Computed values

| formula | symmetry | system | measured | method | result |
|---|---|---|---|---|---|
| SrCF | C2/m | -3% isotropic strain within the (001) plane | - | HSEsol | calculated min. direct gap 5.203 eV |
| TiSiO4 | I4_1/a | +4.5% strain along [110], no Poisson relaxation | - | QSGW | calculated min. direct gap 4.952 eV |
| A-type Y2O3 | P-3m1 | - | Y2O3 (Ia-3): band gap = 5.6 eV (approximate value) | GW (G₀W₀@HSE06) | calculated min. direct gap 6.741 eV |
| ordered Cd0.25Zn0.75O | R-3m | - | Cd0.25Zn0.75O (alloy, P63mc): band gap = 2.46 eV (film, near-band-edge luminescence) | HSE | calculated min. direct gap 1.949 eV; median of the optical transition energies 9.064 eV |